DFT results

With GGA-PBEsol, we obtain for ordered InBr0.5Cl0.5 [P4/mmm, No. 123] (superlattice with 1/1 periodicity) a formation energy of -0.71 eV per atom.
With MACE-MPA-0 (machine-learned potential), we obtain for Ta3Sb [Pm-3n, No. 223] a volume of 18.5 Å³ per atom. In experiments on it, the volume is 18.24 Å³/atom (diffraction).
With HSE, we obtain for NbCo2 [Fd-3m, No. 227] (remark: doubtful: it includes the strain energy of another functional's geometry) a formation energy of 0.39 eV per atom. In experiments on it, the formation enthalpy is -13.7 kcal/mol (298 K).
Calculations on Mg4Ag6InHg [P2_1/m, No. 11] (superlattice with 2/2 periodicity) with MACE-MPA-0 (machine-learned potential) yield a bulk modulus of 62 GPa.
Calculations on Co8NiPd [Pmmn, No. 59] (superlattice with 2/2 periodicity) with GGA-PBEsol yield a mean distance from Pd to its 12 nearest neighbours of 2.576 Å.
Calculations on AuSn4Sb [R-3m] with HSE yield a calculated band gap of 0.00 eV.
With MACE-MPA-0 (machine-learned potential), we obtain for Lu2NiIrAl4 [C2/m, No. 12] (superlattice with 2/2 periodicity) a shear modulus (Hill average) of 52.19 GPa, a Young's modulus (Hill average) of 134.2 GPa, a Poisson's ratio (Hill average) of 0.286, a longitudinal speed of sound in a polycrystal of 4.564 km/s, a transverse speed of sound in a polycrystal of 2.498 km/s and an elastic Debye temperature of 318.9 K.
Calculations on CsZnP [P6_3/mmc, No. 194] with WC (remark: doubtful: it includes the strain energy of another functional's geometry) yield a formation energy of -0.42 eV per atom.
With vdW-DF-cx, we obtain for PdAuSn8 [C222, No. 21] (superlattice with 1/1 periodicity) a density of states within about 0.4 eV of the Fermi level of 0.408 states/eV per atom.
With r²SCAN, we obtain for TaNb2In [P2/m, No. 10] (superlattice with 1/1 periodicity) a density of states within about 0.4 eV of the Fermi level of 0.659 states/eV per atom.
Calculations on TiRh4Zn2Al [P4/mmm, No. 123] with r²SCAN yield a density of states within about 0.4 eV of the Fermi level of 0.228 states/eV per atom.
With PBEsol+DMFT, we obtain for Au6CuPdIn2 [P3m1, No. 156] (superlattice with 1/1 periodicity) a largest lasting moment of a d shell in the paramagnet of 0.019 μB, a largest instantaneous moment of a d shell of 0.627 μB and a mass enhancement of the quasiparticles of 1.006.
Calculations on orthorhombic TiNiSi [Pnma] with DFT-LDA (remark: doubtful: it includes the strain energy of another functional's geometry) yield a formation energy of -0.91 eV per atom.
Calculations on Ag2CuNi [Cmm2, No. 35] (superlattice with 2/2 periodicity) with PET-OMat-S (machine-learned potential) yield a bulk modulus of 118 GPa.
With DFT-LDA, we obtain for Zr2Ti2Mn3Rh [P4mm] (2 + 2 superlattice) (remark: doubtful: the result may owe much to the strain of another method's geometry) a largest spin moment on one atom of 2.366 μB.
With PET-MAD-S 1.6 (machine-learned potential), we obtain for MgGeSbAs [I2_12_12_1, No. 24] (superlattice with 1/1 periodicity) a volume of 27.9 Å³ per atom.